compound; space group; system; method; remark; result; expt.
Nb2Ni2GeSi; Pmc21; (010) slab, d_slab = 21.3 Å; PBEsol; -; surface energy 2.6 J m-2; -
In7GaP3As5; P1; neutral Ga_As (site 4 of 5), 32-atom supercell, referenced to the pure elements; rev-vdW-DF2; doubtful: it includes the strain energy of another functional's geometry; formation energy E_f 1.6 eV; -
In5Al; Cmmm; neutral In vacancy (site 2 of 3), 36-atom cell; HSE12; -; near-Fermi-level density of states (DOS, window half-width ≈ 0.4 eV) 0.384 states/eV per atom; -
In4Ga3BSb8; P3m1; -; LDA; -; formation energy 0.0 eV per atom; -
Si2Te2I; P-1; P substituting for Si (next to 1 Si and 3 Te), 1 in 12; DD-r²SCANH; doubtful; "computed largest gap near EF 1.262 eV; computed highest occupied to lowest unoccupied eigenvalue gap 1.262 eV"; -
La2SbTe3; P4/nmm; (100) slab, d_slab = 4.4 Å; PBEsol; -; near-Fermi-level density of states (DOS, window half-width ≈ 0.2 eV) 0.528 states/eV per atom; -
D019 WIr3; P63/mmc; Ag_Ir, site fraction 1/18; r2SCAN; -; near-Fermi-level density of states (DOS, window half-width ≈ 0.4 eV) 0.566 states/eV per atom; -
intermetallic YCo2Ga2; Cmme; Zr_Y, site fraction 1/6; HSE06; -; near-Fermi-level density of states (DOS, window half-width ≈ 0.4 eV) 0.423 states/eV per atom; -
2H-SnS2; P-3m1; Cr substituting for Sn, 1 in 9; r²SCAN+rVV10; doubtful: the moment doesn't fit the electron count, so bands are partly filled on this k-mesh; "computed largest gap near EF 1.161 eV; computed highest occupied to lowest unoccupied eigenvalue gap 0.000 eV"; undoped SnS2 (P-3m1): band gap = 2.34 eV (indirect absorption edge at 5-300 K)
Ca2RuZn3; R-3m; neutral H interstitial, 24-atom cell; PBEsol; -; near-Fermi-level density of states (DOS, window half-width ≈ 0.4 eV) 0.494 states/eV per atom; -
intermetallic Mg5In2Sn2; -; (001)-oriented slab, thickness ≈ 12 Å, indices referred to the ordered cell, Al substituted for the outermost In; PBEsol; doubtful; near-Fermi-level density of states (DOS, window half-width ≈ 0.2 eV) 0.379 states/eV per atom; -
Al2AsSb; C2/m; Si substituting for Sb, 1 in 18; PBEsol; -; near-Fermi-level density of states (DOS, window half-width ≈ 0.4 eV) 0.376 states/eV per atom; -
PdTeI; P42/mmc; (001) slab, d_slab = 5.6 Å; HSE06; -; electron work function 5.1 eV; -
CrPd14Ga; P4/mmm; neutral Pd vacancy (site 3 of 5), 32-atom cell; v2-sregTM; doubtful; total spin moment ms of the cell 5.948 μ_B; -
intermetallic Pt3Cu2Al10; I4/mmm; Co_Cu, site fraction 1/4; r²SCAN+rVV10; -; ΔE_sub 0.0 eV; -
KPbF2Br; #15; Rb substitutional on K, site fraction 1/6; r²SCAN+rVV10; -; ΔE_sub 0.1 eV; -
TiCoGa2; Cmcm; (001) surface, 9.2 Å film; r2SCAN; -; electron work function 4.4 eV; -
Rh7Ga; Fm-3m; neutral B interstitial, 32-atom cell; HSE06; doubtful: the average over energy may be far from the value at the Fermi level itself, and can even change the other way; near-Fermi-level density of states (DOS, window half-width ≈ 0.4 eV) 0.664 states/eV per atom; -
BaSr2RhO5 (barium strontium rhodium oxide); Immm; -; PBEsol; doubtful; volume 15 A^3/atom; -
V5Sb4 (vanadium antimonide); I4/m; (110) slab, d_slab = 13.8 Å; r²SCAN+D3(BJ)+SOC; -; near-Fermi-level density of states (DOS, window half-width ≈ 0.2 eV) 0.692 states/eV per atom; -
intermetallic WPd3; Pmmn; (100) slab, d_slab = 4.5 Å; PBEsol; -; near-Fermi-level density of states (DOS, window half-width ≈ 0.2 eV) 0.777 states/eV per atom; -
beta-AgAlO2; -; Ta_Ag, site fraction 1/8; HSE06; -; "computed largest gap near EF 0.769 eV; computed highest occupied to lowest unoccupied eigenvalue gap 0.667 eV"; undoped AgAlO2 (Pna21): band gap = 2.83 eV
intermetallic LaPt4Ag; F-43m; In_Ag, site fraction 1/8; BEEF-vdW; doubtful: it includes the strain energy of another functional's geometry; ΔE_sub -0.8 eV; -
MgSc2Zn; P4mm; Al substituting for Zn, 1 in 8; LDA; doubtful: it includes the strain energy of another functional's geometry; ΔE_sub -0.1 eV; -
LaAgMo2O8 (lanthanum silver molybdenum oxide); I-4; Cu_Ag, site fraction 1/4; HSE06; -; "computed largest gap near EF 2.461 eV; computed highest occupied to lowest unoccupied eigenvalue gap 2.461 eV"; -
ZrSnSe4; Pmn21; -; HSE06+D3(BJ); doubtful: it includes the strain energy of another functional's geometry; formation energy -0.9 eV per atom; -
Na2SrSnCl6 (sodium strontium tin chloride); R3; neutral V_Cl (site 1 of 2), 30-atom supercell, referenced to the pure elements; r2SCAN; -; formation energy E_f 3.8 eV; -
intermetallic Ni2AgSn; -; (100)-oriented slab, t_film ≈ 9 Å, surface ∥ parent {0001}_hex, Sb replacing the outermost Sn; vdW-DF2; -; near-Fermi-level density of states (DOS, window half-width ≈ 0.2 eV) 0.682 states/eV per atom; -
intermetallic HfTiNi2; -; (11-20)-oriented slab, slab thickness of about 8 Å, surface indexed in the ordered cell; optB88-vdW; -; near-Fermi-level density of states (DOS, window half-width ≈ 0.2 eV) 0.970 states/eV per atom; -
intermetallic LaPdAuSn2; P4/nmm; -; PBEsol; -; formation energy -0.8 eV per atom; -
K2LiAg3V2O8; P-4; -; LAK; doubtful; directional harmonic mean hole mass ⟨1/mh*⟩⁻¹ 1.881 m_0; -
intermetallic Pd3Al; P4/mbm; -; PBEsol; doubtful; "extinction coefficient at 589 nm 4.088; refractive index at 193 nm 1.456"; -